With DFT (LDA), we obtain for VPt2 (I4/mmm) a mean atomic volume of 14.3 Å³ per atom. Experiment gives VPt2 (Immm) a volume of 14.39 Å³/atom (diffraction).

Calculations on Ta2TiSi2C5 (P3m1) (-3% biaxial strain in the (11-20) plane) with DFT-HSE06 yield a mean atomic volume of 11.9 Å³ per atom.